At the MACE-MPA-0 (machine-learned potential) level, HfPd2In (space group P4/mmm) (+1.6% biaxial strain parallel to (001), zero out-of-plane strain) shows a lowest optical phonon at the zone centre (negative if imaginary) of 59.86 cm⁻¹. According to PBEsol, copper aluminum disulfide (CuAlS2) (space group Pmn2_1) has a volume of 18 Å³/atom. Experiment gives CuAlS2 (I-42d) a volume of 18.57 Å³/atom (diffraction). At the PBEsol level, Hf3Ru4Al (space group R-3m) shows a density of states within about 0.2 eV of the Fermi level of 0.400 states/eV per atom, a shear modulus (Hill average) of 101.7 GPa, a Young's modulus (Hill average) of 263.8 GPa, an elastic constant C11 of 344.8 GPa, an elastic constant C12 of 140.8 GPa and an elastic constant C13 of 157.7 GPa. According to r2SCAN, ScInN2 (space group R-3m) has a volume of 12 Å³/atom.